First-principles data

| crystal | symmetry | case | measured | theory | result |
|---|---|---|---|---|---|
| Hf2Nb2Fe4Ge3Si4 | I4/mmm | - | - | r2SCAN, harmonic | lowest optical phonon at Γ (negative if imaginary) by r2SCAN 93 cm⁻¹; highest phonon at Γ without the LO shift by r2SCAN 455 cm⁻¹; lowest phonon among the waves that double the cell (negative if imaginary) by r2SCAN 52 cm⁻¹; most imaginary phonon (negative, or 0 if there is none) by r2SCAN 0 cm⁻¹; top of the phonon spectrum by r2SCAN 462 cm⁻¹; mean phonon frequency by r2SCAN 225 cm⁻¹ |
| C3 Nb2 Ta1 | P63/mmc, hexagonal | - | - | r2SCAN, harmonic | lowest optical phonon at Γ (negative if imaginary) by r2SCAN 44 cm⁻¹; highest phonon at Γ without the LO shift by r2SCAN 694 cm⁻¹; lowest phonon among the waves that double the cell (negative if imaginary) by r2SCAN 25 cm⁻¹; most imaginary phonon (negative, or 0 if there is none) by r2SCAN 0 cm⁻¹; top of the phonon spectrum by r2SCAN 694 cm⁻¹; mean phonon frequency by r2SCAN 382 cm⁻¹ |
| Li1 Lu1 O6 Sc1 Ta1 | Pm, monoclinic | - | - | r2SCAN, harmonic | lowest optical phonon at Γ (negative if imaginary) by r2SCAN 84 cm⁻¹; highest phonon at Γ without the LO shift by r2SCAN 786 cm⁻¹; lowest phonon among the waves that double the cell (negative if imaginary) by r2SCAN 47 cm⁻¹; most imaginary phonon (negative, or 0 if there is none) by r2SCAN 0 cm⁻¹; top of the phonon spectrum by r2SCAN 798 cm⁻¹; mean phonon frequency by r2SCAN 364 cm⁻¹ |
| Pd3 Te2 | R32, rhombohedral | - | - | r2SCAN, harmonic | lowest optical phonon at Γ (negative if imaginary) by r2SCAN 107 cm⁻¹; highest phonon at Γ without the LO shift by r2SCAN 194 cm⁻¹; lowest phonon among the waves that double the cell (negative if imaginary) by r2SCAN 51 cm⁻¹; most imaginary phonon (negative, or 0 if there is none) by r2SCAN 0 cm⁻¹; top of the phonon spectrum by r2SCAN 198 cm⁻¹; mean phonon frequency by r2SCAN 128 cm⁻¹ |
| Cd1 Cu1 In1 Mg1 Se4 | I-4, tetragonal | - | - | r2SCAN+rVV10, harmonic | lowest optical phonon at Γ (negative if imaginary) by r2SCAN 51 cm⁻¹; highest phonon at Γ without the LO shift by r2SCAN 288 cm⁻¹; lowest phonon among the waves that double the cell (negative if imaginary) by r2SCAN 35 cm⁻¹; most imaginary phonon (negative, or 0 if there is none) by r2SCAN 0 cm⁻¹; top of the phonon spectrum by r2SCAN 302 cm⁻¹; mean phonon frequency by r2SCAN 148 cm⁻¹ |
| Fe5 Mn1 | P63mc, hexagonal | - | - | r2SCAN, harmonic | lowest optical phonon at Γ (negative if imaginary) by r2SCAN 106 cm⁻¹; highest phonon at Γ without the LO shift by r2SCAN 422 cm⁻¹; lowest phonon among the waves that double the cell (negative if imaginary) by r2SCAN 55 cm⁻¹; most imaginary phonon (negative, or 0 if there is none) by r2SCAN 0 cm⁻¹; top of the phonon spectrum by r2SCAN 422 cm⁻¹; mean phonon frequency by r2SCAN 207 cm⁻¹ |
| TiMo2N4 | Pnnm | - | - | r2SCAN, harmonic | lowest optical phonon at Γ (negative if imaginary) by r2SCAN 117 cm⁻¹; highest phonon at Γ without the LO shift by r2SCAN 800 cm⁻¹; lowest phonon among the waves that double the cell (negative if imaginary) by r2SCAN 74 cm⁻¹; most imaginary phonon (negative, or 0 if there is none) by r2SCAN 0 cm⁻¹; top of the phonon spectrum by r2SCAN 800 cm⁻¹; mean phonon frequency by r2SCAN 453 cm⁻¹ |
| CaB2C2 | I4/mcm | - | - | r2SCAN+rVV10, harmonic | lowest optical phonon at Γ (negative if imaginary) by r2SCAN 213 cm⁻¹; highest phonon at Γ without the LO shift by r2SCAN 1300 cm⁻¹; lowest phonon among the waves that double the cell (negative if imaginary) by r2SCAN 156 cm⁻¹; most imaginary phonon (negative, or 0 if there is none) by r2SCAN 0 cm⁻¹; top of the phonon spectrum by r2SCAN 1316 cm⁻¹; mean phonon frequency by r2SCAN 618 cm⁻¹ |
| Al2 O3 | P4/m, tetragonal | - | Al2 O3 (corundum, R-3c): highest zone-centre phonon 751 cm⁻¹ (ceramic, Raman backscattering) | r2SCAN, harmonic | lowest optical phonon at Γ (negative if imaginary) by r2SCAN 80 cm⁻¹; highest phonon at Γ without the LO shift by r2SCAN 894 cm⁻¹; lowest phonon among the waves that double the cell (negative if imaginary) by r2SCAN 59 cm⁻¹; most imaginary phonon (negative, or 0 if there is none) by r2SCAN 0 cm⁻¹; top of the phonon spectrum by r2SCAN 969 cm⁻¹; mean phonon frequency by r2SCAN 489 cm⁻¹ |
| C2 Ge1 Hf3 | P63/mmc, hexagonal | - | - | r2SCAN, harmonic | lowest optical phonon at Γ (negative if imaginary) by r2SCAN 47 cm⁻¹; highest phonon at Γ without the LO shift by r2SCAN 623 cm⁻¹; lowest phonon among the waves that double the cell (negative if imaginary) by r2SCAN 29 cm⁻¹; most imaginary phonon (negative, or 0 if there is none) by r2SCAN 0 cm⁻¹; top of the phonon spectrum by r2SCAN 649 cm⁻¹; mean phonon frequency by r2SCAN 293 cm⁻¹ |
| cristobalite-type BAsO4 | - | - | - | r2SCAN+rVV10, harmonic | lowest optical phonon at Γ (negative if imaginary) by r2SCAN 222 cm⁻¹; highest phonon at Γ without the LO shift by r2SCAN 976 cm⁻¹; lowest phonon among the waves that double the cell (negative if imaginary) by r2SCAN 78 cm⁻¹; most imaginary phonon (negative, or 0 if there is none) by r2SCAN 0 cm⁻¹; top of the phonon spectrum by r2SCAN 1115 cm⁻¹; mean phonon frequency by r2SCAN 562 cm⁻¹ |
| C1 K1 N1 | P1, triclinic | - | - | r2SCAN, harmonic | lowest optical phonon at Γ (negative if imaginary) by r2SCAN 42 cm⁻¹; highest phonon at Γ without the LO shift by r2SCAN 2092 cm⁻¹; lowest phonon among the waves that double the cell (negative if imaginary) by r2SCAN -16 cm⁻¹; top of the phonon spectrum by r2SCAN 2164 cm⁻¹ |
| H3 Li1 Mg1 | R-3, rhombohedral | - | - | r2SCAN, harmonic | lowest optical phonon at Γ (negative if imaginary) by r2SCAN 186 cm⁻¹; highest phonon at Γ without the LO shift by r2SCAN 1283 cm⁻¹; lowest phonon among the waves that double the cell (negative if imaginary) by r2SCAN 121 cm⁻¹; most imaginary phonon (negative, or 0 if there is none) by r2SCAN 0 cm⁻¹; top of the phonon spectrum by r2SCAN 1297 cm⁻¹; mean phonon frequency by r2SCAN 689 cm⁻¹ |
| GdFeO3-type BaZrS3 | - | element: Ba | - | r2SCAN, harmonic | lowest optical phonon at Γ (negative if imaginary) by r2SCAN 52 cm⁻¹; highest phonon at Γ without the LO shift by r2SCAN 422 cm⁻¹; lowest phonon among the waves that double the cell (negative if imaginary) by r2SCAN 34 cm⁻¹; most imaginary phonon (negative, or 0 if there is none) by r2SCAN 0 cm⁻¹; top of the phonon spectrum by r2SCAN 422 cm⁻¹; mean phonon frequency by r2SCAN 172 cm⁻¹ |
| Ba4 Be4 Si19 | I-43m, cubic | element: Ba | - | r2SCAN, harmonic | lowest optical phonon at Γ (negative if imaginary) by r2SCAN 71 cm⁻¹; highest phonon at Γ without the LO shift by r2SCAN 548 cm⁻¹; lowest phonon among the waves that double the cell (negative if imaginary) by r2SCAN 65 cm⁻¹; most imaginary phonon (negative, or 0 if there is none) by r2SCAN 0 cm⁻¹; top of the phonon spectrum by r2SCAN 551 cm⁻¹; mean phonon frequency by r2SCAN 294 cm⁻¹ |
| Nb1 O3 Rb1 | Fd-3m, cubic | - | - | r2SCAN, harmonic | lowest optical phonon at Γ (negative if imaginary) by r2SCAN -126 cm⁻¹; highest phonon at Γ without the LO shift by r2SCAN 827 cm⁻¹; lowest phonon among the waves that double the cell (negative if imaginary) by r2SCAN -108 cm⁻¹; most imaginary phonon (negative, or 0 if there is none) by r2SCAN -126 cm⁻¹; top of the phonon spectrum by r2SCAN 842 cm⁻¹ |
| Lu2 Mg1 N1 O5 Ta1 | P21, monoclinic | - | - | r2SCAN, harmonic | lowest optical phonon at Γ (negative if imaginary) by r2SCAN 70 cm⁻¹; highest phonon at Γ without the LO shift by r2SCAN 865 cm⁻¹; lowest phonon among the waves that double the cell (negative if imaginary) by r2SCAN 52 cm⁻¹; most imaginary phonon (negative, or 0 if there is none) by r2SCAN 0 cm⁻¹; top of the phonon spectrum by r2SCAN 894 cm⁻¹; mean phonon frequency by r2SCAN 351 cm⁻¹ |
| Be1 Cl4 Li2 | Pnma, orthorhombic | - | - | r2SCAN, harmonic | lowest optical phonon at Γ (negative if imaginary) by r2SCAN 52 cm⁻¹; highest phonon at Γ without the LO shift by r2SCAN 605 cm⁻¹; lowest phonon among the waves that double the cell (negative if imaginary) by r2SCAN 33 cm⁻¹; most imaginary phonon (negative, or 0 if there is none) by r2SCAN 0 cm⁻¹; top of the phonon spectrum by r2SCAN 641 cm⁻¹; mean phonon frequency by r2SCAN 234 cm⁻¹ |
| Sc7Pd3H8 | P4/mmm | element: H | - | r2SCAN, harmonic | lowest optical phonon at Γ (negative if imaginary) by r2SCAN 56 cm⁻¹; highest phonon at Γ without the LO shift by r2SCAN 1251 cm⁻¹; lowest phonon among the waves that double the cell (negative if imaginary) by r2SCAN 28 cm⁻¹; most imaginary phonon (negative, or 0 if there is none) by r2SCAN 0 cm⁻¹; top of the phonon spectrum by r2SCAN 1300 cm⁻¹; mean phonon frequency by r2SCAN 596 cm⁻¹ |
| Al1 Fe24 Si17 Ti6 | Immm, orthorhombic | - | - | r2SCAN, harmonic | lowest optical phonon at Γ (negative if imaginary) by r2SCAN 154 cm⁻¹; highest phonon at Γ without the LO shift by r2SCAN 490 cm⁻¹; lowest phonon among the waves that double the cell (negative if imaginary) by r2SCAN 84 cm⁻¹; most imaginary phonon (negative, or 0 if there is none) by r2SCAN 0 cm⁻¹; top of the phonon spectrum by r2SCAN 505 cm⁻¹; mean phonon frequency by r2SCAN 308 cm⁻¹ |
| LiSc2O3 | Cmcm | - | - | r2SCAN, harmonic | lowest optical phonon at Γ (negative if imaginary) by r2SCAN 196 cm⁻¹; highest phonon at Γ without the LO shift by r2SCAN 527 cm⁻¹; lowest phonon among the waves that double the cell (negative if imaginary) by r2SCAN 113 cm⁻¹; most imaginary phonon (negative, or 0 if there is none) by r2SCAN 0 cm⁻¹; top of the phonon spectrum by r2SCAN 529 cm⁻¹; mean phonon frequency by r2SCAN 350 cm⁻¹ |
| B2 Mg1 O4 | C2/c, monoclinic | - | - | r2SCAN, harmonic | lowest optical phonon at Γ (negative if imaginary) by r2SCAN 231 cm⁻¹; highest phonon at Γ without the LO shift by r2SCAN 1144 cm⁻¹; lowest phonon among the waves that double the cell (negative if imaginary) by r2SCAN 95 cm⁻¹; most imaginary phonon (negative, or 0 if there is none) by r2SCAN 0 cm⁻¹; top of the phonon spectrum by r2SCAN 1284 cm⁻¹; mean phonon frequency by r2SCAN 625 cm⁻¹ |
| MgAl2O4 | I-42m | - | MgAl2O4 (cubic spinel, Fd-3m): highest zone-centre phonon 782 cm⁻¹ (single crystal, Raman spectroscopy) | r2SCAN, harmonic | lowest optical phonon at Γ (negative if imaginary) by r2SCAN 281 cm⁻¹; highest phonon at Γ without the LO shift by r2SCAN 721 cm⁻¹; lowest phonon among the waves that double the cell (negative if imaginary) by r2SCAN 110 cm⁻¹; most imaginary phonon (negative, or 0 if there is none) by r2SCAN 0 cm⁻¹; top of the phonon spectrum by r2SCAN 895 cm⁻¹; mean phonon frequency by r2SCAN 474 cm⁻¹ |
| Mn4 Pt1 Rh3 | I4/mmm, tetragonal | - | - | r2SCAN, harmonic | lowest optical phonon at Γ (negative if imaginary) by r2SCAN 69 cm⁻¹; highest phonon at Γ without the LO shift by r2SCAN 251 cm⁻¹; lowest phonon among the waves that double the cell (negative if imaginary) by r2SCAN 69 cm⁻¹; most imaginary phonon (negative, or 0 if there is none) by r2SCAN 0 cm⁻¹; top of the phonon spectrum by r2SCAN 258 cm⁻¹; mean phonon frequency by r2SCAN 169 cm⁻¹ |
| I2 Sr1 | Fm-3m, cubic | - | - | r2SCAN, harmonic | lowest optical phonon at Γ (negative if imaginary) by r2SCAN 83 cm⁻¹; highest phonon at Γ without the LO shift by r2SCAN 84 cm⁻¹; lowest phonon among the waves that double the cell (negative if imaginary) by r2SCAN -12 cm⁻¹; most imaginary phonon (negative, or 0 if there is none) by r2SCAN -12 cm⁻¹; top of the phonon spectrum by r2SCAN 133 cm⁻¹ |
| In1 O4 Pa1 | C2/c, monoclinic | - | - | r2SCAN, harmonic | lowest optical phonon at Γ (negative if imaginary) by r2SCAN 103 cm⁻¹; highest phonon at Γ without the LO shift by r2SCAN 656 cm⁻¹; lowest phonon among the waves that double the cell (negative if imaginary) by r2SCAN 60 cm⁻¹; most imaginary phonon (negative, or 0 if there is none) by r2SCAN 0 cm⁻¹; top of the phonon spectrum by r2SCAN 664 cm⁻¹; mean phonon frequency by r2SCAN 317 cm⁻¹ |
| Os1 Si1 Zr1 | P-62m, hexagonal | - | - | r2SCAN, harmonic | lowest optical phonon at Γ (negative if imaginary) by r2SCAN 98 cm⁻¹; highest phonon at Γ without the LO shift by r2SCAN 403 cm⁻¹; lowest phonon among the waves that double the cell (negative if imaginary) by r2SCAN -70 cm⁻¹; most imaginary phonon (negative, or 0 if there is none) by r2SCAN -70 cm⁻¹; top of the phonon spectrum by r2SCAN 421 cm⁻¹ |
| H1 Mg2 Pd2 | Cmce, orthorhombic | - | - | r2SCAN, harmonic | lowest optical phonon at Γ (negative if imaginary) by r2SCAN 78 cm⁻¹; highest phonon at Γ without the LO shift by r2SCAN 1460 cm⁻¹; lowest phonon among the waves that double the cell (negative if imaginary) by r2SCAN 39 cm⁻¹; most imaginary phonon (negative, or 0 if there is none) by r2SCAN 0 cm⁻¹; top of the phonon spectrum by r2SCAN 1477 cm⁻¹; mean phonon frequency by r2SCAN 313 cm⁻¹ |